Q: What does GGA-PBEsol give for neutral V$_{\mathrm{Te}}$ (site 6 of 6) in a sheet of In1 Sb2 Sc1 Te6 (20-atom cell, from the pure elements)?
A: The defect formation energy is 1.20 eV.

Q: What does r2SCAN+rVV10 give for Fe1 Ni1 (11-20) (P-6m2) (6.2 Å film) (remark: doubtful: it includes the strain energy of another functional's geometry)?
A: The surface energy is 2.49 J/m².

Q: What does r2SCAN meta-GGA give for a neutral Ag vacancy (site 6 of 10) in Ag10Cu2Sn3Sb (Pm) (32-atom cell, from the pure elements)?
A: The defect formation energy is 0.32 eV.

Task: estimate the r2SCAN meta-GGA result for C$_{\mathrm{N}}$ (site 6 of 6) in Al2 N6 Sc3 Y1 (Cm) (16.7% C).
Answer: calculated largest gap near E$_{F}$ 1.296 eV and calculated E$_{LUMO}$ − E$_{HOMO}$ 0.314 eV

Q: What does GGA-PBEsol give for Ni$_{\mathrm{Au}}$ in hcp Au (P6$_{3}$/mmc) (1 in 36)?
A: The substitutional energy is 0.44 eV.

Task: estimate the GGA-PBEsol result for B1 Cr1 (001) (Cmcm) (8.7 Å film).
Answer: DOS within ~0.2 eV of E$_{F}$ 0.757 states/eV per atom, electron spin polarization in an energy window around E$_{F}$ 14.20 % and largest local spin magnetic moment μ$_{spin}$ 1.216 μB

Task: estimate the GGA-PBEsol result for Nb1 S2 Se2 W1 (Pm) (remark: doubtful).
Answer: DOS within ~0.4 eV of E$_{F}$ 0.455 states/eV per atom

Task: estimate the GGA-PBE result for a neutral O vacancy in SnO2 (P42/nmc) (24-atom cell, Sn-rich).
Answer: defect formation energy 0.55 eV

Measurements on undoped Ba2 O6 Ti1 Zr1 (alloy, Pm-3m) find a band gap of 3.3 eV (diffuse reflectance).
Task: estimate the r2SCAN0 result for Hf$_{\mathrm{Ti}}$ in Ba2 O6 Ti1 Zr1 (Fm-3m) (1 in 4).
Answer: calculated largest gap near E$_{F}$ 5.040 eV and calculated E$_{LUMO}$ − E$_{HOMO}$ 5.040 eV

Task: estimate the r2SCAN meta-GGA result for neutral V$_{\mathrm{N}}$ (site 6 of 6) in Al1 Ga2 N3 (Cm) (36-atom cell).
Answer: mean outward displacement of first-shell atoms from the defect site -0.039 Å and maximum atomic displacement in the host lattice 0.147 Å

Task: estimate the GGA-PBE result for PbFCl-type SrFBr (100) (4.2 Å film).
Answer: E$_{vac}$ − E$_{CBM}$ 2.40 eV

Task: estimate the DFT-LDA result for a freestanding sheet of S2 Sn1 Zn1 (R3m) (2 layers) (remark: doubtful).
Answer: E$_{vac}$ − E$_{CBM}$ 4.62 eV

Q: What does revTPSS give for rutile GeO$_{2}$ (001) (P4$_{2}$/mnm) (7.2 Å film)?
A: The ionisation energy is 6.98 eV.

Task: estimate the DFT-LDA result for neutral V$_{\mathrm{O}}$ in La2 O6 Ti1 Zn1 (R-3) (30-atom cell, from the pure elements) (remark: doubtful: it includes the strain energy of another functional's geometry).
Answer: defect formation energy 5.51 eV

Q: What does GGA-PBE give for TaNb2V3N6 (P-6m2)?
A: The DOS within ~0.4 eV of E$_{F}$ is 0.194 states/eV per atom.

When GaN (wurtzite, P63mc) is measured, the electron affinity is 4.1 eV (298 K).
Task: estimate the vdW-DF-cx result for zinc-blende GaN (110) (4.8 Å film).
Answer: E$_{vac}$ − E$_{CBM}$ 4.51 eV